## CsIF6 (R-3)
evGW0@r2SCAN results
calculated smallest direct gap: 7.393 eV

## InZrSc2 (P4/mmm), (001)-plane biaxial strain: -1%
r2SCAN meta-GGA results
remark: without LO-TO splitting
highest zone-center phonon frequency: 209 cm-1

## PdK2S2 (Cmc21)
PET-OMAD-S (machine-learned potential) results
formation energy: -0.93 eV/atom

## CuAu2FrSe2 (C2/m)
r2SCAN+D3(BJ) results
mean electron effective mass: 0.35 m_e

## Ru10TiTa (Imm2)
SevenNet-l3i5 (machine-learned potential) results
volume: 14.4 Å³/atom

## Pb3S2Se (C2/c)
r2SCAN meta-GGA results
remark: without LO-TO splitting
highest zone-center phonon frequency: 210 cm-1

## Zr2N (Pnnm)
HSE06 hybrid DFT results
calculated band gap: 0.00 eV

## Ca2IrCdC (P4/mmm), on the lattice of Ca2IrAgC
HSE06 hybrid DFT results
density of states within about 0.2 eV of the Fermi level: 0.314 states/eV per atom

## ordered Cd0.2Hg0.6Zn0.2Se (Imm2)
SOGGA11 results
remark: without LO-TO splitting
highest zone-center phonon frequency: 197 cm-1

## PdSrO3 (C2/m)
r2SCAN meta-GGA results
formation energy: -1.61 eV/atom

## NiSi (Imma), fixed NiAl cell
r2SCAN meta-GGA results
remark: doubtful: it relaxed to a cell whose proportions differ from the given one's by over 8%
density of states within about 0.2 eV of the Fermi level: 0.492 states/eV per atom
mean Fermi velocity: 4.647 10⁵ m/s
Drude plasma energy (mean over directions): 5.912 eV
resistivity times mean free path, ρλ (mean over directions): 8.661 10⁻¹⁶ Ω m²
observed: unstrained NiSi (Pnma): plasma energy = 3.8 eV (Drude fit to optical constants)

## La2SrS2F4 (I4/mmm), (001)-plane biaxial strain: +1%
HSE06 hybrid DFT results
volume: 18.3 Å³/atom

## MgHg2Te3 (Imm2)
PET-OMat-S (machine-learned potential) results
remark: without LO-TO splitting
highest zone-center phonon frequency: 234 cm-1

## ordered In0.5Ga0.5BN2 (I-42m)
TASK results
hole mass (harmonic mean over directions): 0.486 m_e

## AgCuMg2Cs2Se4 (C2/m)
DFT (PBEsol) results
mean electron effective mass: 0.37 m_e

## Rh2LaSi2N (I4/mmm)
PBEsol+DMFT results
largest lasting moment of a d shell in the paramagnet: 0.014 μB
largest instantaneous moment of a d shell: 1.158 μB
mass enhancement of the quasiparticles: 1.034

## CoZn3N (P4/mmm)
TM results
density of states within about 0.4 eV of the Fermi level: 0.385 states/eV per atom
spin polarisation near the Fermi level: -20.31 %
largest spin moment on one atom: 0.733 μB

## W3Ta2Nb (P4/mmm)
PBEsol+DMFT results
largest lasting moment of a d shell in the paramagnet: 0.000 μB
largest instantaneous moment of a d shell: 1.703 μB
mass enhancement of the quasiparticles: 1.011

## ZrY2N3 (P-3m1), at p = 12 GPa
HSE12s results
density of states within about 0.2 eV of the Fermi level: 0.157 states/eV per atom

## Sb2SO6 (C2/c), -2.25% biaxial strain in the (010) plane
r2SCAN meta-GGA results
volume: 14.0 Å³/atom

## AlBN2 (R3m), -1.5% uniaxial strain along [0001]
r2SCAN meta-GGA results
calculated band gap: 3.62 eV

## Cu4NiZr (F-43m)
PET-OMat-S (machine-learned potential) results
bulk modulus: 140 GPa

## Ca2NBr (R3m)
evGW0@PBEsol results
calculated band gap: 3.55 eV

## Ti4N (Pm-3m)
PET-OMAD-S (machine-learned potential) results
volume: 14.0 Å³/atom

## CsRbH2Cl4 (I422)
DFT (PBEsol) results
static dielectric constant: 7.7

## Ta6C5 (C2/m), (001)-plane biaxial strain: +2%
r2SCAN meta-GGA results
longest distance from C to its first shell of neighbours: 2.279 Å
strain normal to the (001) plane: -1.362 %

## RhMn3 (Pm-3m), (001)-plane biaxial strain: +2.25%
DFT (PBEsol) results
remark: doubtful
volume: 11.8 Å³/atom

## ZrTa2C (Cmmm), +1% biaxial strain in the (001) plane
HISS results
volume: 16.4 Å³/atom

## Co2CaGeP (I4mm), fixed SrCo2GeP cell
HSE06 hybrid DFT results
density of states within about 0.2 eV of the Fermi level: 0.280 states/eV per atom

## AgZn3InTe5 (P1)
MACE-MPA-0 (machine-learned potential) results
formation energy: -0.42 eV/atom

## ScRbO2 (P63/mmc), +2% [1-100] uniaxial strain
r2SCAN meta-GGA results
mean transverse strain: -0.396 %

## AgTa2Br12 (P-1)
rVV10 results
lowest optical phonon at the zone centre (negative if imaginary): 27.17 cm⁻¹